crystal; space group; system; theory; atomic volume [Å^3/atom]; experiment
Li2Hg3PbBi4; P4/mmm, No. 123; -; r2SCAN+rVV10; 26.1; -
Zr3Cu4Zn; P4/mmm, No. 123; spin-unpolarized; DFT (r2SCAN); 16.0; -
C4H7N5; Cm, No. 8; -; HSE06+D3; 9.1; -
MnFeN2; P4/mmm, No. 123; -; DFT (r2SCAN); 9.1; -
LiMnF4; P21/c; -; r2SCAN+U; 10.9; -
HgTaS2; P63/mmc, No. 194; -; r2SCAN+rVV10; 21.4; -
Li2BeSiS4; I-4, No. 82; -; DFT (r2SCAN); 17.8; -
LiLuTl6; Fm-3m; -; DFT (r2SCAN); 26.1; -
CeRhSb; P63mc; -; DFT (r2SCAN); 23.1; CeRhSb (Pnma): volume = 22.53 Å³/atom (293 K, diffraction)
PaAu2Al2; I4/mmm, No. 139; -; DFT (PBEsol); 19.2; -
CaIrGa; Pnma; -; DFT (PBE); 19.7; -
SrPdHg2; Cmcm, No. 63; -; DFT (r2SCAN); 24.0; -
ThTcSi; P4/nmm, No. 129; -; DFT (PBEsol); 20.3; -
scheelite-type NaYMo2O8; I-4, No. 82; -; hybrid DFT (HSE06); 12.7; -
LiNbO3-type LiUO3; -; -; r2SCAN+U; 12.8; -
Rb4AgAu3; Im-3m, No. 229; -; r2SCAN+rVV10; 33.4; -
Y2NH2; P-3m1, No. 164; -; DFT (PBE); 12.8; -
Na3Hg2; P42/mnm; -; DFT (r2SCAN); 27.5; volume = 27.57 Å³/atom (193 K, diffraction)
UBe16C9; R-3m, No. 166; -; DFT (r2SCAN); 7.3; -
InSeBr; R3m; -; HSE06+D3; 27.2; -
Na3SbO3; I-43m, No. 217; -; DFT (r2SCAN); 15.1; -
Ca2PdPt2; Immm, No. 71; -; DFT (r2SCAN); 20.9; -
Pd2Cu3Zn4In; Cmmm; -; DFT (r2SCAN); 13.9; -
MgZn(SeCN)4; P-1, No. 2; -; DFT (r2SCAN); 20.6; -